Calculated properties

- Nb₃WSi₂C₆ in P3m1, trigonal, applied [112̄0]–[0001] shear of +3%: DFT (r2SCAN) (remark: doubtful: the average over energy may be far from the value at the Fermi level itself, and can even change the other way) electronic density of states near the Fermi level (within about 0.4 eV) 0.403 states/eV per atom
- NbMo in Pm-3m, -1% uniaxial strain along [110]: PET-OMAD-S (machine-learned potential) lowest optical phonon frequency at Γ (imaginary shown as negative) 246.8 cm^-1
- calcium titanium nitride CaTiN₂ in Pmmn, orthorhombic: DFT (r2SCAN) V/N 13.4 A^3/atom [measured: volume = 13.41 Å³/atom (293 K, diffraction)]
- ScCo2Sn in P4/mmm, P4/mmm order with 67% unlike pairs: hybrid DFT (HSE06) (remark: doubtful: it includes the strain energy of another functional's geometry) energy per atom referenced to the Fm3̄m atomic arrangement 114.4 meV atom⁻¹
- intermetallic CuAl₈ in I4/mmm, tetragonal: PET-OMat-S (machine-learned potential) c44 27.56 GPa, isotropic Poisson ratio (VRH) 0.348, polycrystalline longitudinal elastic wave velocity vl 5.926 km s⁻¹, speed of sound (shear waves, polycrystal) 2.864 km s⁻¹, θD from the mean sound velocity 381.9 K
- vanadium nickel silicide VNi₂Si₃ in Fmmm, orthorhombic: DFT-LDA (remark: doubtful: it includes the strain energy of another functional's geometry) energy per atom referenced to the P4̄m2 atomic arrangement 54.63 meV atom⁻¹
- molybdenum chloride MoCl₃ in Pm3̄m, cubic, under 0.5 GPa pressure: WC theoretical energy gap 0.00 eV
- intermetallic Pd₃In₇ in Im3̄m, cubic: DFT (PBEsol) V/N 21.0 A^3/atom